DFT results

When LiCuGa2Se4 in I-42m (-0.5% uniaxial strain along [100]) is calculated with PBEsol, the V/N is 22 Å3/atom.
We ran PBEsol on rhombohedral In7P3AsSb3 in R3m and found that its V/N is 30 Å3/atom.
We ran SevenNet-0 (machine-learned potential) on rhombohedral RhRbTe2 in R-3m and found that its V/N is 30 Å3/atom.
In the lab, SiO2 (P3121) at ambient pressure shows a volume of 12.62 Å³/atom (diffraction). We ran PET-OMat-S (machine-learned potential) on alpha-quartz SiO2 in P3221 (at 4 GPa) and found that its V/N is 12 Å3/atom.
We ran HSE06 on tetragonal CuPt4Cd3 in I4/mmm and found that its V/N is 16 Å3/atom.
We ran PET-OMat-S (machine-learned potential) on cubic ZrHf3CN3 in Pm-3m (-0.8% biaxial strain in the (110) plane) and found that its V/N is 12 Å3/atom.
We ran SevenNet-l3i5 (machine-learned potential) on tetragonal NiPd2 in I4/mmm (remark: doubtful: it relaxed to a cell whose proportions differ from the given one's by over 8%) and found that its V/N is 14 Å3/atom.
When TiMoN2 in I41/amd is calculated with PBEsol, the V/N is 10 Å3/atom.
When Al5InAs6 in P-31m (-1% uniaxial strain along [1-100]) is calculated with r²SCAN, the V/N is 19 Å3/atom.
When monoclinic AuCu2Na3C6 in C2/m is calculated with r2SCAN+SOC, the V/N is 17 Å3/atom.
We ran PET-OMat-S (machine-learned potential) on tetragonal NiCoZr4 in I422 and found that its V/N is 18 Å3/atom.
We ran r²SCAN on rhombohedral ordered In0.4Al0.6P in R-3m and found that its V/N is 18 Å3/atom.
When tetragonal ZnTaMg in P4/nmm is calculated with LDA, the V/N is 17 Å3/atom.
We ran PBEsol on orthorhombic ordered Cs2AuSb0.5As0.5 in Amm2 and found that its V/N is 38 Å3/atom.
When tetragonal GaCuBa in P4/nmm is calculated with vdW-DF-C09, the V/N is 25 Å3/atom.
When Ba2Bi2O5 in Ima2 is calculated with MACE-MPA-0 (machine-learned potential), the V/N is 20 Å3/atom.
We ran MS-PBEl on Heusler GaMnCo2 and found that its V/N is 11 Å3/atom.
We ran r2SCAN+D3(BJ) on orthorhombic Y3SbTe2 in Immm and found that its V/N is 29 Å3/atom.
We ran r²SCAN on cubic YLa3O in Pm-3m (at 2 GPa) and found that its V/N is 27 Å3/atom.
Measurements on unstrained Rh3V (Pm-3m) find a volume of 13.55 Å³/atom (diffraction). When L12 Rh3V (-1.2% uniaxial strain along [001]) is calculated with optB88-vdW, the V/N is 14 Å3/atom.
When HfTi2S3 in P-62c is calculated with r²SCAN, the V/N is 16 Å3/atom.
When orthorhombic HfSi2GeO8 in Cmm2 is calculated with r²SCAN, the V/N is 9 Å3/atom.
When tetragonal NbHfTi2C4 in P4mm is calculated with r2SCAN+SOC, the V/N is 11 Å3/atom.
When tetragonal LiBSe2 in I-42d is calculated with SOGGA11, the V/N is 17 Å3/atom.